DFT results

compound; space group; case; experimental value; theory; remark; result
Sn2S2SeTe; P3m1; neutral Sn vacancy (V_Sn) (next to 3 Se and 3 Te), under -0.75% of biaxial strain in the (0001) plane (on the ordered crystal's own axes), 24-atom cell; -; optB88-vdW; -; density of states within about 0.4 eV of the Fermi energy 0.262 states/eV per atom
ZrSnSe4; Imma; neutral Se vacancy (next to 2 Sn and 1 Zr), 24-atom cell; -; DFT (PBEsol); -; density of states within about 0.4 eV of the Fermi energy 0.248 states/eV per atom
PbSiSe3; R3m; Ga at the Pb position (Ga_Pb), 14.3% Ga; -; DFT (LDA); -; density of states within about 0.4 eV of the Fermi energy 0.158 states/eV per atom
copper gallium disulfide (CuGaS2); Pmn2_1; -; -; r2SCAN+D4; -; density of states within about 0.4 eV of the Fermi energy 0.026 states/eV per atom
stage-1 LiC6; -; B at the C position (B_C), 5.56% B; -; DFT (r2SCAN); -; density of states within about 0.4 eV of the Fermi energy 0.144 states/eV per atom
Ti4GeSi7; C2; -; -; DFT (PBE); -; density of states within about 0.4 eV of the Fermi energy 0.368 states/eV per atom
L12 Fe3Ni; Pm-3m; neutral Ni vacancy (V_Ni), 32-atom cell; -; DFT (PBEsol); -; "density of states within about 0.4 eV of the Fermi energy 1.377 states/eV per atom; electron spin polarization in an energy window around EF 2.67 %; highest spin magnetic moment among all atomic sites 2.212 μB"
Li3N-type sodium nitride; -; -; -; DFT (PBEsol); -; density of states within about 0.4 eV of the Fermi energy 0.137 states/eV per atom
Cu2FeGeS4; I-42m; -; ordered moment 3.5 μB (for Fe, 4.2 K, powder neutron diffraction); DFT (r2SCAN); -; "density of states within about 0.4 eV of the Fermi energy 0.123 states/eV per atom; electron spin polarization in an energy window around EF -41.61 %; highest spin magnetic moment among all atomic sites 3.260 μB"
TaMoS2Se2; P3m1; Cl at the Se position (Cl_Se) (next to 3 Mo), 1 in 8; -; SCAN; -; density of states within about 0.4 eV of the Fermi energy 0.455 states/eV per atom
ordered W0.5Mo0.5Al5; P312; neutral Al vacancy (V_Al) (site 3 of 5), 36-atom cell; -; DFT (PBE); -; density of states within about 0.4 eV of the Fermi energy 0.283 states/eV per atom
Ti5Al2C3 MAX phase; -; -; -; DFT (r2SCAN); -; density of states within about 0.4 eV of the Fermi energy 0.305 states/eV per atom
TaSiC2; P6_3mc; Al at the Si position (Al_Si), 1 in 8; -; DFT (PBE); -; density of states within about 0.4 eV of the Fermi energy 0.333 states/eV per atom
L12 Ag3Au; Pm-3m; neutral N interstitial, 32-atom cell; -; DFT (PBE); doubtful; density of states within about 0.4 eV of the Fermi energy 0.319 states/eV per atom
MoVSTe3; P3m1; neutral Te vacancy (Vac_Te) (site 2 of 3), 24-atom cell; -; PBE+D3(BJ); doubtful: the average over energy may be far from the value at the Fermi level itself, and can even change the other way; density of states within about 0.4 eV of the Fermi energy 0.463 states/eV per atom
ordered Hf0.5Ti0.5N; P-3m1; -; -; optB88-vdW; -; density of states within about 0.4 eV of the Fermi energy 0.411 states/eV per atom
LaMn2Li3; P6/mmm; Y at the La position (Y_La), 1 in 6; -; vdW-DF-C09; -; "density of states within about 0.4 eV of the Fermi energy 0.835 states/eV per atom; M_tot per cell 0.051 μB; highest spin magnetic moment among all atomic sites 3.430 μB"
ZrCuSiAs; P4/nmm; Nb at the Zr position (Nb_Zr), 1 in 8; -; WC; -; density of states within about 0.4 eV of the Fermi energy 0.236 states/eV per atom
C15 NbCr2; Fd-3m; Mo substituting for Nb, 1 in 8; -; DFT (PBEsol); doubtful; density of states within about 0.4 eV of the Fermi energy 1.082 states/eV per atom
Fe3Sn; Fm-3m; As at the Sn position (As_Sn), 1 in 8; -; DFT (PBEsol); -; "density of states within about 0.4 eV of the Fermi energy 0.855 states/eV per atom; electron spin polarization in an energy window around EF -29.68 %; M_tot per cell 48.42 μB; highest spin magnetic moment among all atomic sites 2.601 μB"
A15 trimolybdenum silicide; Pm-3n; -; -; DFT (PBE); -; density of states within about 0.4 eV of the Fermi energy 0.501 states/eV per atom
PdZnAl4; R-3m; In substituting for Zn, 1 in 4; -; TPSS; -; density of states within about 0.4 eV of the Fermi energy 0.308 states/eV per atom
BaSrRu2O6; Amm2; -; -; DFT (PBE); -; density of states within about 0.4 eV of the Fermi energy 0.616 states/eV per atom
Hf2Ta2S4Te3Se; -; sheet; -; DFT (PBE); doubtful; density of states within about 0.4 eV of the Fermi energy 0.415 states/eV per atom
PdTa2S3Se3; -; Bi at the Se position (Bi_Se) (site 1 of 3) in a sheet, 1 in 9; -; DFT (r2SCAN); -; density of states within about 0.4 eV of the Fermi energy 0.178 states/eV per atom
Nb3Au; Pm-3n; Li substituting for Au, 1 in 8; -; AM05; -; density of states within about 0.4 eV of the Fermi energy 1.132 states/eV per atom
pyrite-type gold diantimonide; -; Ge at the Sb position (Ge_Sb), 1 in 16; -; DFT (PBE); -; density of states within about 0.4 eV of the Fermi energy 0.439 states/eV per atom
Co3Ni2Cu; P-3m1; -; -; WC; -; "density of states within about 0.4 eV of the Fermi energy 1.068 states/eV per atom; electron spin polarization in an energy window around EF -60.55 %; highest spin magnetic moment among all atomic sites 1.653 μB"
Pt2Co3Ni3; C2/m; -; -; DFT (LDA); -; "density of states within about 0.4 eV of the Fermi energy 1.333 states/eV per atom; electron spin polarization in an energy window around EF -61.40 %; highest spin magnetic moment among all atomic sites 1.652 μB"
Ta2Nb2C3; R3m; Mo at the Nb position (Mo_Nb) (3-fold site), 1 in 8; -; r2SCAN+rVV10; -; density of states within about 0.4 eV of the Fermi energy 0.346 states/eV per atom
ordered Ta0.5Nb0.5N; Pmm2; -; -; LDA (VWN); -; density of states within about 0.4 eV of the Fermi energy 0.098 states/eV per atom
L10 PtPd; P4/mmm; Pb at the Pt position (Pb_Pt), under -0.5% of biaxial strain in the (001) plane, 25% Pb; -; DFT (PBE); doubtful; density of states within about 0.4 eV of the Fermi energy 0.976 states/eV per atom